First-principles data

PBE+D3(BJ)+SOC run on RbNaSe (F-43m) finished: V/N = 34.4 Å3/atom
PBE run on bcc Fe (Im3̄m) finished: elastic tensor component C12 = 150.6 GPa, elastic tensor component C44 = 105.8 GPa, largest on-site spin moment = 2.206 μ_B [lab value: C12 141 GPa (α, bcc, single crystal, 298 K), C44 116 GPa (α, 298 K), ordered moment 2.2 μB (bcc, for Fe, 0 K, neutron diffraction)]
PBEsol run on MoTiTe4 (P4/mmm), +0.75% biaxial strain in the (001) plane finished: lattice strain Δd/d_0 of the (001) planes = -1.013 %
r²SCAN run on B2 YZn finished: enthalpy of formation = -0.41 eV per atom [lab value: formation enthalpy -89.7 kJ/mol (give or take 0.023, extrapolated from higher temperatures, at 298 K, from the vapour pressure of zinc)]
MACE-MPA-0 (machine-learned potential) run on O₆Pb₂SnTi (P4mm) finished: elastic tensor component C11 = 223.4 GPa, elastic tensor component C12 = 62.81 GPa, elastic tensor component C13 = 67.90 GPa, elastic tensor component C33 = 70.32 GPa, elastic tensor component C44 = -41.67 GPa
HSE06@PBE run on Hf2SnSiO8 (Cmm2), +1.5% biaxial strain in the (010) plane finished: calculated energy gap = 4.25 eV
WC run on NiTe₂ (P3̄m1), using the PdTe₂ cell parameters finished: electronic density of states near the Fermi level (within about 0.2 eV) = 0.557 states/eV per atom, average electron speed at the Fermi level = 5.197 10⁵ m/s
PBE+D3(BJ) run on AlB₅N₆ (P6̄2m), biaxial ε_∥ = +3%, (0001) plane finished: V/N = 10.0 Å3/atom
PBE run on S₃SeW₂, sheet (remark: doubtful) finished: ionization potential (IP) = 5.32 eV
rSCAN run on Ir₇Pt (Cmmm), biaxial ε_∥ = +2.4%, (010) plane finished: electronic density of states near the Fermi level (within about 0.2 eV) = 1.072 states/eV per atom
r²SCAN run on B20 FeSi (remark: without LO-TO splitting) finished: highest-frequency Γ mode without LO–TO splitting = 489 1/cm [lab value: highest zone-centre phonon 454 cm⁻¹ (cubic B20, single crystal, 4 K, far-infrared reflectivity)]
PBE run on CdPb₃S₂Te₂ (P4/mmm) (remark: doubtful) finished: electronic density of states near the Fermi level (within about 0.2 eV) = 0.124 states/eV per atom
PBEsol run on NbO₄Ta (P2₁/c), +3% uniaxial deformation along [100], cell otherwise fixed finished: calculated energy gap = 0.00 eV
LDA run on Sn2Si6C7Ge (P3m1), +1.6% biaxial strain in the (0001) plane finished: V/N = 12.9 Å3/atom
PBE+D3 run on tetragonal GeO₂, under 2.5 GPa finished: V/N = 9.6 Å3/atom [lab value: GeO2 (P42/mnm) at ambient pressure: volume 9.21 Å³/atom (diffraction)]
PBEsol run on O₅TeZr (Amm2) (remark: doubtful: the gap is so narrow that the bands may be inverted) finished: orientationally averaged effective hole mass (harmonic average) = 2.866 m_0